Simulation summary

We ran DFT-PBE on a neutral P vacancy (site 2 of 3) in ordered AlP0.75As0.25 [R3m] (32-atom supercell) (remark: doubtful: the moment doesn't fit the electron count, so bands are partly filled on this k-mesh) and found that its net spin moment of the cell is 0.555 μB and its largest spin moment on one atom is 0.033 μB.

We ran DFT-PBE on HfNiSi2(100) [Pmn2_1] (d_slab = 7.7 Å) (remark: doubtful: it includes the strain energy of another functional's geometry) and found that its surface energy is 1.3 J/m².

When CoWP(001) [Pnma] (d_slab = 6.7 Å) is calculated with DFT (LDA) (remark: doubtful: it includes the strain energy of another functional's geometry), the surface energy is 3.0 J/m².

We ran DFT-PBEsol on Al3NPAs(11-20) [P3m1] (d_slab = 5.5 Å) and found that its surface energy is 0.7 J/m².

We ran PBE+D3 on a neutral In vacancy (site 1 of 4) in In4Se3S [P3m1] (32-atom cell, from the pure elements) (remark: doubtful: it includes the strain energy of another functional's geometry) and found that its formation energy is 2.8 eV.

When P at the Se position (next to 3 Sc) in Pb2Sc2Se5 [P-3m1] (1 of 20 replaced) is calculated with DFT (LDA) (remark: doubtful: it includes the strain energy of another functional's geometry), the substitution energy is 2.5 eV.

We ran DFT-PBEsol on GaAs and found that its volume is 23 Å³ per atom. In the lab, GaAs (F-43m) shows a volume of 22.59 Å³/atom (diffraction).

When gamma′-Fe4N is calculated with DFT-PBE, the density of states within about 0.4 eV of the Fermi level is 1.008 states/eV per atom, the spin polarisation near the Fermi level is -49.65 % and the largest spin moment on one atom is 2.952 μB. As measured, Fe4N (Pm-3m) has an ordered moment of 3 μB (perovskite type, for Fe, Fe(e) site).

We ran MACE-MPA-0 (machine-learned potential) on CaGaSi3 [Fmm2] (remark: doubtful: it relaxed to a cell whose proportions differ from the given one's by over 8%) and found that its formation energy is -0.1 eV per atom.

When a neutral O vacancy (site 2 of 2) in ScInGa2O6 [R3] (40-atom cell, from the pure elements) is calculated with DFT-PBEsol, the formation energy is 4.2 eV.

When O at the N position (site 3 of 4) in Sc5InN6 [Cmmm] (1 of 12 replaced) is calculated with DFT-PBEsol, the lattice constant a is 4.499 Å, the lattice constant b is 13.47 Å, the lattice constant c is 4.515 Å, the mean distance from the doped site to its 6 nearest neighbours is 2.299 Å and the change in volume per atom is -0.371 %.

We ran DFT-PBEsol on a neutral P vacancy (site 3 of 4) in Ga3AlP4 [P3m1] (32-atom cell, from the pure elements) and found that its formation energy is 3.3 eV.

When chalcopyrite AgGaS2 [I-42d] is calculated with DFT-PBEsol (remark: doubtful: it includes the strain energy of another functional's geometry), the formation energy is -0.5 eV per atom. Measurements on it find a formation enthalpy of -302.8 kJ/mol, or -0.7846 eV/atom (298 K, EMF).

When a sheet of Sn3SSe5 is calculated with DFT-r2SCAN (remark: doubtful), the electron affinity is 5.1 eV.

We ran DFT-r2SCAN on ScAuGe(10-10) [P6_3mc] (d_slab = 7.5 Å) (remark: doubtful: it includes the strain energy of another functional's geometry) and found that its surface energy is 1.5 J/m².

We ran PBE+D3(BJ) on a sheet of ordered BiBr0.5I2.5 [Cm] (1 layer thick) and found that its formation energy is -0.7 eV per atom.